Simulation summary

* GdNi in Cmcm, #63: PBE local spin moment on Gd 6.97 μB, local spin moment on Ni 0.03 μB; vs measured: ordered moment = 0.11 μB (orthorhombic CrB type, for Ni, 25 K, Ni L2)
* MnGeAs2 in I-42d: HSE06+D3 theoretical VBM–CBM gap 1.73 eV
* perovskite barium zirconium sulfide: r²SCAN+rVV10 length of lattice vector a 7.098 angstrom, unit cell dimension b 9.993 angstrom, c-axis lattice parameter 7.011 angstrom; vs measured: a = 7.064, b = 9.984, c = 7.022 Å (powder X-ray diffraction, on the paper's own axes)
* rutile-type cobalt(II) fluoride: vdW-DF3-opt2 second-order elastic constant C33 198 GPa, second-order elastic constant C44 34.7 GPa, second-order elastic constant C66 83.7 GPa
* NaCl-type strontium selenide: HSE06 second-order elastic constant C33 98.7 GPa, second-order elastic constant C44 22.7 GPa, second-order elastic constant C66 22.7 GPa
* γ′-tetrairon nitride in Pm-3m, #221: revPBE local spin moment on Fe 3.01 μB; vs measured: ordered moment = 3 μB (perovskite type, for Fe, Fe(e) site)
* rutile tin dioxide in P4_2/mnm, #136, at the r2SCAN geometry: G₀W₀@PBE theoretical VBM–CBM gap 2.94 eV; vs measured: band gap = 3.7 eV (rutile)
* 3R-cuprous chromite: HSEsol formation energy per atom -1.77 eV per atom; vs measured: formation enthalpy = -670.8 kJ/mol, or -1.738 eV/atom (delafossite 3R, powder, 298 K, third-law analysis of literature emf data with measured heat capacity)